| crystal | space group | system | functional | remark | result | experiment |
|---|---|---|---|---|---|---|
| triclinic C14H10Br4FeS9 | P-1, no. 2 | - | DFT (LDA) | - | average volume per atom 14.5 A^3/atom | volume = 16.32 Å³/atom (296 K, diffraction) |
| trigonal Co2AlSi2 | P-3m1, no. 164 | (0001) biaxial strain, ε = -3% | PBEsol+DMFT | - | maximum long-time d-shell magnetic moment in the paramagnetic phase 0.037 μB; largest instantaneous d-shell magnetic moment 1.269 μB; mass enhancement factor 1.162 | - |
| tetragonal Ti3MoAl2 | P4/mmm, no. 123 | - | TM | - | theoretical energy gap 0.00 eV | - |
| Cs2PdS2 | Immm | - | SevenNet-l3i5+D3(BJ) (machine-learned potential) | - | K_0 35 GPa | - |
| monoclinic Mg2Pd5Ag3Au2 | Cm, no. 8 | at a pressure of 7.5 GPa | TM | - | average volume per atom 15.1 A^3/atom | - |
| orthorhombic Li6TaBiO8 | Fmm2, no. 42 | -2% uniaxial strain parallel to [010] | DFT (r2SCAN) | - | electron band mass 1.11 m_e | - |
| monoclinic ZrS3 (zirconium trisulphide) | P2_1/m, no. 11 | -1.5% uniaxial strain parallel to [001] | HSE06+D3 | - | electron band mass 0.73 m_e | - |
| rhombohedral Ir3Al3Si | R-3m, no. 166 | with the lattice vectors of Co3Al3Si | DFT (r2SCAN) | - | mean density of states in a window of roughly ±0.2 eV centred on E_F 0.341 states/eV per atom; polycrystalline shear modulus in the Voigt-Reuss-Hill approximation 162.1 GPa; E_VRH 431.3 GPa; C11 690.1 GPa; C12 337.4 GPa; C13 274.3 GPa | - |
| monoclinic In3PbBi | P2_1/m, no. 11 | - | MACE-MPA-0 (machine-learned potential) | doubtful | frequency of the lowest Γ-point optical mode (negative values denote imaginary frequencies) 16.69 cm-1 | - |
| tetragonal Rb2CdGeSe4 | I-4, no. 82 | shear strain of +3% between the [100] and [001] directions | r²SCAN0 | - | theoretical E_g (direct) 3.383 eV | - |
| orthorhombic Ca2RuO4 (dicalcium ruthenate) | Cmce, no. 64 | at a pressure of 12 GPa | DFT (r2SCAN) | - | a-axis lattice constant 12.34 Å; b lattice parameter 5.150 Å; cell length c 5.152 Å; D_calc 4.976 g/cc; mean distance to the closest neighbouring atom 2.030 Å; shortest bond length from O to its first coordination sphere 1.896 Å | - |
| thortveitite-type scandium digermanate | - | - | hybrid DFT (HSE06) | - | theoretical energy gap 6.29 eV | - |